With PET-OMat-S (machine-learned potential), we obtain for K<sub>3</sub>Na<sub>3</sub>Cu<sub>6</sub>As<sub>4</sub> (Cm) (biaxially strained by -2.25% in the (001) plane, cell otherwise fixed) an energy relative to the unstrained cell of 4.340 meV/atom and a mean in-plane stress, positive in tension of -1.458 GPa.
With PBE, we obtain for GaAl6As7 (R3m) (+1.12% shear strain between [0001] and [1-100]) a mean electron mass of 0.10 m_e.
As measured, SnS (Fm-3m) has a volume of 24.39 Å³/atom (diffraction). With MACE-MPA-0 (machine-learned potential), we obtain for rock-salt tin(II) sulfide (Fm-3m) a volume of 25.1 Å³/atom.
With MACE-MPA-0 (machine-learned potential), we obtain for NiPd (P4mm) a bulk modulus of 177 GPa.